Calculations on orthorhombic K2CuNbS4 (space group Fddd) with DFT (PBE) yield a formation energy of -1.08 eV per atom.

With DFT (PBEsol), we obtain for Cs2AgInCl6 double perovskite a calculated E_g (direct) of 0.79 eV.

With HSE06 hybrid DFT, we obtain for trirutile ZnSb2O6 (at the r2SCAN geometry) a calculated bandgap of 2.76 eV. As measured, it has a band gap of 3.35 eV (powder, UV-vis diffuse reflectance).

With r2SCAN meta-GGA, we obtain for monoclinic Sm2O3 (remark: 4f levels left out) a calculated bandgap of 4.27 eV. Experiment gives Sm2O3 (B-form, C2/m) an optical gap of 5.04 eV (film, 298 K, UV absorption edge).

Calculations on rock-salt CaTe (space group Fm-3m) with HSEsol yield an isotropic modulus of rigidity of 26.7 GPa, a Young's modulus (isotropic average) of 65.8 GPa, an isotropic Poisson ratio ν of 0.233, an elastic stiffness c11 of 94.3 GPa, an elastic stiffness c12 of 14.6 GPa and an elastic stiffness c13 of 14.6 GPa.

Calculations on CrSi (space group P213) with SCAN (remark: in its own antiferromagnetic order) yield a magnetic moment of 0.00 μB per atom.

With DD-RSH-CAM, we obtain for orthorhombic BeAl2O4 (space group Pnma) (at the r2SCAN geometry) a calculated bandgap of 10.41 eV. In experiments on it, the band gap is 9.0 eV (single crystal, 300 K, estimate from VUV reflection and luminescence excitation spectra).

Calculations on perovskite KNiF3 with DFT (PBE) yield a formation energy of -2.20 eV per atom.

With r2SCAN0, we obtain for FeV2O4 (space group Fd-3m) an isotropic modulus of rigidity of 63.7 GPa, a Young's modulus (isotropic average) of 172 GPa and an isotropic Poisson ratio ν of 0.351.

Calculations on alpha-Fe2O3 (space group R-3c) with HSE06+D3 yield a unit-cell parameter a of 5.008 Å and a cell parameter along the c axis of 13.677 Å. When it is measured, a = 5.038, c = 13.757 Å (haematite, 296 K, X-ray diffraction).

With HSEsol, we obtain for hexagonal Tl (space group P63/mmc) a volume of 28.5 A^3/atom. Measurements on it find a volume of 28.57 Å³/atom (297 K, diffraction).

Calculations on Ru2Si3 (space group Pbcn) with BEEF-vdW yield a formation energy of -0.58 eV per atom.

With RPA, we obtain for L21 Ni2NbAl (at the r2SCAN geometry) a cohesive energy (E_c) of 5.09 eV per atom.

With PBE0, we obtain for ZrSeS (space group P3m1) a calculated bandgap of 2.06 eV. Experimentally, ZrSeS (P-3m1) has a band gap of 1.46 eV (single crystal, n-type, approximate).

With LC-ωPBE, we obtain for alpha-Zn3P2 (space group P42/nmc) (at the r2SCAN geometry) a calculated bandgap of 5.41 eV. When it is measured, the band gap is 1.51 eV (300 K).

Calculations on orthorhombic LaInO3 (space group Pnma) with r2SCAN+rVV10 yield a unit-cell parameter a of 5.934 Å, a length of lattice vector b of 8.217 Å and a cell parameter along the c axis of 5.719 Å. In the lab, LaInO3 (Pnma) shows a = 5.722 Å (orthorhombic perovskite, a, setting, on the paper's own axes).

Calculations on fcc Ca (space group Fm-3m) with BLYP yield an elastic stiffness c33 of 19.9 GPa, an elastic stiffness c44 of 8.9 GPa and an elastic stiffness c66 of 8.9 GPa. Experimentally, it has a C44 of 14 GPa (single crystal).

Calculations on rock-salt SrS with revPBE+D3 yield an ion-clamped dielectric constant of 4.64. Experiment gives SrS (Fm-3m) an electronic permittivity of 4.4 (rock-salt).

With PBE0, we obtain for chalcopyrite CdGeP2 an ion-clamped dielectric constant of 9.58. Experiment gives CdGeP2 (I-42d) an electronic permittivity of 9.85 (chalcopyrite).

With revTPSS, we obtain for monoclinic BiVO2(SeO3)2 (space group P21/c) a formation energy of -1.31 eV per atom.

With PBE0, we obtain for α-SrAl2O4 a calculated E_g (direct) of 6.77 eV. Experiment gives it an optical gap of 6.5 eV (onset of fundamental absorption in VUV spectra).

With BLYP, we obtain for monoclinic CoPS3 (space group C2/m) (remark: it relaxed far from the starting structure) a volume of 38.9 A^3/atom.

Calculations on rock-salt NaBr (space group Fm-3m) with RPBE yield a calculated bandgap of 4.16 eV. In the lab, it shows a band gap of 7.7 eV (single crystal).

With MS2, we obtain for wurtzite CuH a bulk modulus B of 121 GPa. As measured, it has a bulk modulus of 72 GPa (wurtzite, powder, equation of state from earlier experiment).